compound & space group & case & functional & cell volume per atom [Å^3/atom] & measured \\
\hline
Ag$_{2}$O$_{9}$Ra$_{5}$ & I4/mmm, No. 139 & - & DFT (r2SCAN) & 18.0 & - \\
AgCrF$_{6}$Na & C2/c, No. 15 & - & r2SCAN+U & 13.0 & - \\
Ca$_{2}$GeN$_{4}$Zr & I-4, No. 82 & - & DFT (r2SCAN) & 14.8 & - \\
F$_{2}$OPb$_{2}$ & Pnma, No. 62 & - & r2SCAN+rVV10 & 17.9 & F2OPb2 (P42/nmc): volume = 19.02 Å³/atom (diffraction) \\
AgCuF$_{7}$ & Imma, No. 74 & - & DFT (PBE) & 15.8 & - \\
Li$_{3}$NbS$_{4}$ & P-43m, No. 215 & - & r2SCAN+rVV10 & 26.9 & - \\
Hf$_{2}$LiN$_{4}$Sc & I-4m2, No. 119 & - & DFT (r2SCAN) & 11.2 & - \\
Ba3CuTaN4 & P4/nmm & - & DFT (r2SCAN) & 19.6 & - \\
Rb2ReF6 & Fm-3m & - & r2SCAN+rVV10 & 17.1 & - \\
SrMnN2 & I-42d & - & DFT (r2SCAN) & 14.1 & - \\
BaMnO$_{2}$ & Cmcm, No. 63 & - & r2SCAN+rVV10 & 15.4 & - \\
F$_{6}$Li$_{2}$RbY & P2/c, No. 13 & - & DFT (r2SCAN) & 12.0 & - \\
Cs8Tl3In3 & R3 & - & DFT (PBE) & 73.1 & - \\
ZrO2 & I4/mmm & - & DFT (PBE) & 9.9 & ZrO2 (P21/c): volume = 11.88 Å³/atom (diffraction) \\
K$_{4}$S$_{2}$Se & R-3m, No. 166 & - & DFT (r2SCAN) & 31.7 & - \\
H$_{5}$LiPdSr$_{2}$ & P4/mmm, No. 123 & - & hybrid DFT (HSE06) & 13.1 & - \\
RbLi3TiS4 & P-43m & - & r2SCANh & 26.6 & - \\
Be$_{2}$GeK$_{2}$Se & Imm2, No. 44 & - & r2SCAN+rVV10 & 23.1 & - \\
SnI2 & C2/m & - & r2SCAN+rVV10 & 38.4 & - \\
Cu$_{3}$KTe$_{2}$ & R-3m, No. 166 & treated as non-magnetic & HSE06+D3 & 21.6 & Cu3KTe2 (C2/m): volume = 23.66 Å³/atom (diffraction) \\
KNa$_{2}$O$_{4}$V & Ama2, No. 40 & - & DFT (r2SCAN) & 15.2 & - \\
LiLuO$_{4}$Pb & Imma, No. 74 & - & DFT (r2SCAN) & 14.2 & - \\
MgNa$_{3}$Rb$_{3}$S$_{4}$ & P6$_{3}$mc, No. 186 & - & r2SCAN+rVV10 & 26.8 & - \\
cobalt oxyhydroxide (CoO(OH)) & P6$_{3}$mc, No. 186 & - & r2SCAN+rVV10 & 7.6 & CoO(OH) (P63/mmc): volume = 7.77 Å³/atom (diffraction) \\
CrO$_{4}$W & I4$_{1}$md, No. 109 & - & DFT (r2SCAN) & 10.6 & - \\
Bi$_{2}$Li$_{3}$Lu & I-42d, No. 122 & - & DFT (r2SCAN) & 27.1 & - \\
C$_{7}$H$_{12}$N$_{2}$Cl$_{2}$ & Cmcm, No. 63 & - & HSE06+D3 & 10.6 & - \\
As$_{2}$Au$_{3}$CsTl$_{2}$ & R-3m, No. 166 & - & r2SCAN+rVV10 & 27.1 & - \\
Cs$_{2}$I$_{4}$Pt & P4/mmm, No. 123 & - & DFT (r2SCAN) & 51.6 & - \\
potassium fluoride (KF) & Fm-3m, No. 225 & - & hybrid DFT (HSE06) & 19.3 & volume = 19.11 Å³/atom (diffraction) \\
CuKNa$_{2}$O$_{2}$ & I4mm, No. 107 & - & DFT (r2SCAN) & 16.7 & - \\
Na2SrCo(PO4)2 & P21/c & - & r2SCAN+U & 11.7 & - \\